DFT results

Rb3MnO4 (space group I-42m), at 2 GPa
functional: hybrid DFT (HSE06)
largest local spin magnetic moment μ_spin: 1.783 μB

CuInC4N4 (space group P-43m)
functional: DFT (r2SCAN)
calculated bandgap energy: 3.37 eV

triclinic Pb4H6Cl10Si4 (space group No. 2), at 4.5 GPa
functional: HSEsol
calculated minimum direct energy gap: 2.636 eV

Ti2BiSb3 (space group Fmm2), +0.5% biaxial strain in the (001) plane
functional: DFT (PBEsol)
D(E) averaged from about 0.2 eV below to about 0.2 eV above EF: 0.365 states/eV per atom
energy difference ΔE with respect to the unstrained lattice: 0.534 meV/atom
average in-plane stress (σxx + σyy)/2 (tensile > 0): 0.917 GPa

orthorhombic Hf2FeIr3 (space group No. 65)
functional: DFT (PBEsol)
lattice parameter a: 4.023 Å
unit-cell edge length b: 12.30 Å
c lattice constant: 3.726 Å
density: 17.82 g/cm³
average nearest-neighbor distance ⟨dNN⟩: 2.696 Å
shortest center-to-vertex distance in the Ir coordination polyhedron: 2.661 Å

tetragonal Ni8Li3ZnGe4 (space group No. 139)
functional: DFT-LDA
D(E) averaged from about 0.4 eV below to about 0.4 eV above EF: 0.511 states/eV per atom

tetragonal TiNbCu4Al2 (space group No. 123), -1% biaxial strain in the (001) plane
functional: DFT (r2SCAN)
remark: doubtful
net magnetic moment μ: 0.16 μB/atom

tetragonal MgPt2Al (space group No. 123), +0.5% uniaxial strain along [001]
functional: LAK
mean atomic volume: 15.2 A^3/atom

orthorhombic zirconium pentatelluride (space group No. 63)
functional: SevenNet-l3i5 (machine-learned potential)
remark: doubtful: it includes the strain energy of another functional's geometry
ΔEf: -0.51 eV atom⁻¹

Ti6RuTeSe (space group P-62c)
functional: r2SCAN+SOC
mean atomic volume: 17.0 A^3/atom

triclinic TeSe (space group No. 1), -1% uniaxial strain along [100]
functional: MN15-L
calculated bandgap energy: 1.05 eV
measured: unstrained Se0.5Te0.5 (alloy, P3121): optical gap = 0.75 eV (approximate, nominal composition, optical absorption)

L12 NbRu3 (space group Pm-3m), -2.4% uniaxial strain along [110]
functional: vdW-DF
D(E) averaged from about 0.2 eV below to about 0.2 eV above EF: 1.135 states/eV per atom
avg. Fermi velocity vF: 4.724 10⁵ m/s

hexagonal graphite (carbon), -0.75% uniaxial strain along [1-100]
functional: hybrid DFT (HSE06)
calculated bandgap energy: 0.00 eV
measured: unstrained C (graphite, P63/mmc): band gap = 0.0 eV (0 K)

monoclinic C2H7NS (space group No. 9), at 1.5 GPa
functional: HSEsol
calculated minimum direct energy gap: 4.960 eV

α-V2O5 (space group Pmmn)
functional: HSE06+D3
lattice parameter a: 3.539 Å
unit-cell edge length b: 11.39 Å
c lattice constant: 4.497 Å
density: 3.330 g/cm³
average nearest-neighbor distance ⟨dNN⟩: 1.679 Å
measured: a = 11.493, b = 3.562, c = 4.369 Å (powder X-ray diffraction, on the paper's own axes), density = 3367 kg/m³ (298 K)

rhombohedral ordered Cd0.25Hg0.75S (space group No. 160), +2.4% uniaxial strain along [1-100]
functional: Stillinger-Weber (force field)
energy difference ΔE with respect to the unstrained lattice: 3.429 meV/atom
uniaxial stress σ (positive in tension): 1.857 GPa

cyclododecasulfur (sulphur), -1.5% biaxial strain in the (001) plane
functional: r2SCANh
calculated minimum direct energy gap: 3.159 eV

triclinic In3Ga3P2Sb3As (space group No. 1)
functional: hybrid DFT (HSE06)
calculated minimum direct energy gap: 0.463 eV

orthorhombic SnAl2O4 (space group No. 63)
functional: GW (G0W0 from r2SCAN)
calculated minimum direct energy gap: 3.220 eV

Gd6GeTe3Se2 (space group C2/m)
functional: DFT (r2SCAN)
remark: not the ground state
ΔEf: -1.68 eV atom⁻¹

rhombohedral Nb3Ta2Mo2 (space group No. 166), on the lattice of Nb3Ru2Mo2
functional: DFT (r2SCAN)
incompressibility: 279 GPa

AlAg2Cu5 (space group C2/m)
functional: EAM (force field)
GH: 24.94 GPa
VRH Young's modulus: 69.69 GPa
VRH Poisson's ratio: 0.397
polycrystalline longitudinal elastic wave velocity vl: 4.221 km s⁻¹
transverse acoustic velocity vT in polycrystalline form: 1.743 km s⁻¹
Debye characteristic temperature from elastic data: 242.7 K

trigonal Li3YAs2 (space group No. 164)
functional: r2SCAN+SOC
mean atomic volume: 17.5 A^3/atom

tetragonal PdNiInSn (space group No. 99)
functional: SevenNet-0 (machine-learned potential)
mean atomic volume: 18.3 A^3/atom